First-principles data

According to r²SCAN, Mn6CdGaC2 in P4/mmm, #123 (remark: doubtful: it includes the strain energy of another functional's geometry) has a formation enthalpy of -0.10 eV per atom.
According to PET-OMat-S (machine-learned potential), IrCo2Ni in P4/mmm, #123 (remark: not the ground state; without LO-TO splitting) has a maximum zone-center phonon frequency (no LO-TO splitting) of 236 1/cm.
At the GGA-PBE level, Mg3N2O8 in P2_1/c, #14 (-1% strain applied along the [001] axis) shows a unit-cell parameter a of 4.668 Å, a cell parameter along the b axis of 8.442 Å, a c lattice constant of 8.506 Å, a ρ of 2.692 g/cm³, a nearest-neighbor distance averaged over all atoms of 1.532 Å and a shortest Mg nearest-neighbour distance of 1.996 Å.
At the LAK level, Ru11Co in Pmm2, #25 shows a net magnetization of 0.15 μB/atom.
According to HSE, Sn3Ge4Si5 in P3m1, #156 has a calculated energy gap of 0.00 eV.
At the GGA-PBE level, TiVO4 in I-4m2, #119 (-1% (110) biaxial strain) shows a density of states within about 0.2 eV of the Fermi energy of 0.539 states/eV per atom, a spin polarisation near the Fermi level of 94.32 %, a maximum atom-resolved spin moment of 0.969 μB, a strain energy per atom of 1.534 meV/atom and a mean biaxial stress (tension positive) of -2.060 GPa.
According to optB88-vdW, InGaAsSb in R3m (+3% biaxial strain in the (10-10) plane) has a volume per atom of 31.6 Å³ per atom.
According to MACE-MPA-0 (machine-learned potential), Sc2LaAlO6 in R3, #146 has a formation enthalpy of -3.42 eV per atom.
At the r2SCAN+rVV10 level, Tl5Sb4Bi in Cm (remark: doubtful: it includes the strain energy of another functional's geometry) shows a formation enthalpy of 0.15 eV per atom.
According to GGA-PBEsol, ordered Hf0.5Zr0.5CO4 in I-4m2, #119 (external pressure of 1.5 GPa) has a reciprocal of the direction-averaged inverse hole effective mass of 2.131 m_0.
According to GGA-PBE, ordered Ba0.5Sr0.5Cd2Sb2 in P2/m, #10 (remark: without LO-TO splitting) has a maximum zone-center phonon frequency (no LO-TO splitting) of 133 1/cm.
Measurements on unstrained NiSi (Pnma) find a volume of 12.15 Å³/atom (diffraction). At the GGA-PBE level, MnP-type NiSi (-1% strain applied along the [010] axis) shows a volume per atom of 12.2 Å³ per atom.
According to RPBE, Fe2IrPd in P4/mmm (-1.6% biaxial strain in the (001) plane) has a maximum atom-resolved spin moment of 2.808 μB.
According to rev-vdW-DF2, GaSb in P4/nmm has a volume per atom of 23.7 Å³ per atom.
At the r²SCAN level, orthorhombic perovskite LaMnO3 (-1.6% (001) biaxial strain) shows a net magnetization of 0.80 μB/atom.
According to EAM (force field), CoNi2Cu2 in R3m, #160 has a shear modulus (VRH average) of 72.09 GPa, a polycrystalline Young's modulus (Hill) of 186.3 GPa, a second-order elastic constant C11 of 272.4 GPa, a second-order elastic constant C12 of 102.4 GPa, a second-order elastic constant C13 of 77.45 GPa and a second-order elastic constant C33 of 285.6 GPa.
According to revTPSS, ordered In0.2Ga0.4Al0.4As in Cm, #8 has a me* of 0.07 m_0.
At the LDA+SOC level, orthorhombic GeS in Pnma shows a me* of 0.25 m_0.
Measurements on GaP (F-43m) find a hole mass of 0.67 m_e (300 K). At the PBE+D3(BJ) level, wurtzite GaP shows a reciprocal of the direction-averaged inverse hole effective mass of 0.258 m_0.
According to WC, antiperovskite Mn3InC (remark: doubtful) has a volume per atom of 11.6 Å³ per atom.
At the DFT-LDA level, W3ReS2Se6 in Pm, #6 ((001) plane strained biaxially by +1.5%, remaining dimensions unchanged) shows a density of states within about 0.4 eV of the Fermi energy of 0.214 states/eV per atom.
At the RPBE level, Zn5S3Te2 in I4/mmm (remark: doubtful: it includes the strain energy of another functional's geometry) shows a formation enthalpy of -0.23 eV per atom.
At the GGA-PBE level, FeCo3Si4 in R3, #146 shows a net magnetization of 0.08 μB/atom.
At the GGA-PBE level, ordered Ba0.5Sr0.5TiO3 in Pm, #6 shows a shortest Ti nearest-neighbour distance of 1.847 Å and a maximum first-shell bond length around titanium of 2.235 Å.
At the HSE level, GaBP2 in P-4m2, #115 (external pressure of 20 GPa) (remark: doubtful: the step to a band edge, which was taken from another method's bands, may not hold here) shows a calculated minimum direct energy gap of 1.074 eV.
At the GGA-PBE level, Ba3GaPO7 in P6_3mc, #186 shows a calculated minimum direct energy gap of 3.369 eV.
According to MACE-MPA-0 (machine-learned potential), YSc2Ga2N5 in R3m, #160 has a lowest optical phonon frequency at Γ (imaginary shown as negative) of -134.3 1/cm.
Experiment gives BiFeO3 (perovskite) a saturation moment per atom of 0.01 μB (in a saturating field, 5 K, weak ferromagnetism of canted antiferromagnet, epitaxial film, SQUID magnetometry). At the DFT-LDA level, BiFeO3 in R3c, #161 (-1.5% (0001) biaxial strain) (remark: not the ground state) shows a net magnetization of 0.60 μB/atom.
According to r²SCAN, Ge has a calculated minimum direct energy gap of 0.359 eV.
At the GGA-PBEsol level, AuNi4In3 in P-6m2, #187 shows a formation enthalpy of 0.31 eV per atom.
According to GGA-PBE, LuPtSn2 in P4/mmm, #123 has a density of states within about 0.2 eV of the Fermi energy of 0.465 states/eV per atom and a mean carrier speed at the Fermi energy of 6.972 10⁵ m/s.
At the r2SCAN+D3(BJ) level, ordered GaTe0.25Se0.25S0.5 in P3m1, #156 shows a reciprocal of the direction-averaged inverse hole effective mass of 0.270 m_0.